First-principles data

β-B2O3 (Cmc21) was studied in r²SCAN+U, where its K_0 equals 174 GPa. Experiment gives B2O3 (Cmc21) a bulk modulus of 169.9 GPa (XRD equation of state).
CoO(OH) (cobalt oxyhydroxide) (Pmn21) was studied in r²SCAN, where its K_0 equals 229 GPa.
Within r²SCAN, YCo2C2 (P63/mmc) is found to have a K_0 of 210 GPa.
Within r²SCAN+rVV10, KBiO2 (C2/c) is found to have a K_0 of 38 GPa.
Within r²SCAN, zirconium ruthenium silicide (ZrRu2Si2) (I4/mmm) is found to have a K_0 of 203 GPa.
Within r²SCAN+rVV10, palladium chromium oxide (PdCrO4) (Cmcm) is found to have a K_0 of 61 GPa.
platinum boride (Pt3B) (P63/mcm) was studied in r²SCAN, where its K_0 equals 234 GPa.
Within r²SCAN+rVV10, CdIn2S4 (Fd-3m) is found to have a K_0 of 77 GPa. As measured, it has a bulk modulus of 78 GPa (powder, high-pressure X-ray diffraction).